| crystal | space group | method | remark | theoretical E<sub>gap</sub> [eV] | measured |
|---|---|---|---|---|---|
| rhombohedral Ba<sub>3</sub>O<sub>12</sub>SrW<sub>2</sub>Zn<sub>2</sub> | R3m, No. 160 | r2SCAN meta-GGA | - | 3.40 | - |
| tetragonal Cd<sub>2</sub>OS | I-42d, No. 122 | r2SCAN meta-GGA | - | 0.65 | - |
| K2Cu2ThS4 | C2/m | HSE06 hybrid DFT | - | 1.90 | optical gap = 2.17 eV (at an unstated temperature, by optical spectroscopy) |
| NbNiAs | Pnma | r2SCAN meta-GGA | - | 0.00 | - |
| trigonal CF<sub>2</sub>Nd<sub>2</sub> | P-3m1, No. 164 | HSE06 hybrid DFT | 4f levels left out | 1.58 | - |
| Gd2S3-type Sc2O3 | Pnma | DD-RSH-CAM | - | 4.47 | Sc2O3 (cubic, Ia-3): band gap = 6.0 eV |
| monoclinic BCuSeTe | Cc, No. 9 | DD-r²SCANH with spin-orbit coupling | - | 1.88 | - |
| Cu2O | Pn-3m | HSE06 hybrid DFT | - | 1.96 | band gap = 2.2 eV (0 K) |
| orthorhombic zinc zirconium oxide (Zn<sub>3</sub>Zr<sub>2</sub>O<sub>7</sub>) | Cmc2<sub>1</sub>, No. 36 | HSE06 hybrid DFT | - | 4.50 | - |
| CuIn4AlSe8 | P-42m | DD-r²SCANH with spin-orbit coupling | - | 1.39 | - |
| Cu3TaSe2S2 | Cmm2 | HSE06 hybrid DFT | - | 2.60 | - |
| wurtsalt ZnZrN2 | P3m1 | G0W0 with spin-orbit coupling | - | 3.14 | - |
| monoclinic nickel manganese indium oxide (NiMnIn<sub>2</sub>O<sub>6</sub>) | P2<sub>1</sub>/c, No. 14 | HSE06 hybrid DFT | - | 3.15 | - |
| KSrLaWO6 | P42/nnm | r2SCAN meta-GGA | - | 3.07 | - |
| orthorhombic barium bismuth oxide (Ba<sub>6</sub>Bi<sub>6</sub>O<sub>17</sub>) | Immm, No. 71 | r2SCAN meta-GGA | - | 0.00 | - |
| tetragonal silver cadmium aluminum sulfide (AgCd<sub>2</sub>AlS<sub>4</sub>) | I-42m, No. 121 | HSE06 hybrid DFT | - | 2.48 | - |
| tetragonal cadmium beryllium telluride (CdBeTe<sub>2</sub>) | I-42d, No. 122 | HSE06 hybrid DFT | - | 2.73 | - |
| monoclinic sodium gallium phosphide (NaGaP) | C2/m, No. 12 | G0W0 with spin-orbit coupling | - | 1.29 | - |
| rhombohedral zinc scandium gallium oxide (ZnScGaO<sub>4</sub>) | R3m, No. 160 | an optimally tuned hybrid with spin-orbit coupling | - | 5.01 | - |
| monoclinic BaGe<sub>2</sub>O<sub>5</sub> | C2/c, No. 15 | r²SCANh | - | 3.89 | - |
| monoclinic potassium copper telluride (KCu<sub>3</sub>Te<sub>2</sub>) | C2/m, No. 12 | HSE06 hybrid DFT | - | 1.11 | - |
| tetragonal barium hafnium oxide (Ba<sub>3</sub>Hf<sub>2</sub>O<sub>7</sub>) | I4/mmm, No. 139 | r2SCAN meta-GGA | - | 4.17 | - |
| monoclinic GeO<sub>5</sub>Pb<sub>3</sub> | P2<sub>1</sub>, No. 4 | GGA-PBEsol | - | 2.26 | - |
| orthorhombic bismuth indium oxide (Bi<sub>3</sub>InO<sub>7</sub>) | C222<sub>1</sub>, No. 20 | HSE06 hybrid DFT | - | 0.39 | - |
| Ag2CuAsS4 | I-4 | r²SCAN+rVV10 | - | 0.60 | - |
| Mg2CdS3 | Cmc21 | r²SCAN+rVV10 | - | 3.18 | - |
| tetragonal GeP<sub>4</sub>SiZn<sub>2</sub> | I-4, No. 82 | HSE06 hybrid DFT | - | 1.88 | - |
| rhombohedral As<sub>2</sub>BaCa<sub>2</sub>O<sub>8</sub> | R-3, No. 148 | G0W0 with spin-orbit coupling | - | 7.09 | - |
| Mg3Se2S | Cc | r²SCAN+rVV10 | - | 3.48 | - |
| orthorhombic cesium beryllium fluoride (CsBeF<sub>3</sub>) | Pnma, No. 62 | HSE06 hybrid DFT | - | 9.12 | - |
| orthorhombic strontium tin oxide (Sr<sub>2</sub>SnO<sub>4</sub>) | Cmce, No. 64 | DD-r²SCANH with spin-orbit coupling | - | 6.08 | optical gap = 4.6 eV (roughly, at an unstated temperature, by optical absorption) |
| tetragonal lithium copper gallium telluride (LiCuGa<sub>2</sub>Te<sub>4</sub>) | I-4, No. 82 | HSE06 hybrid DFT | - | 1.80 | - |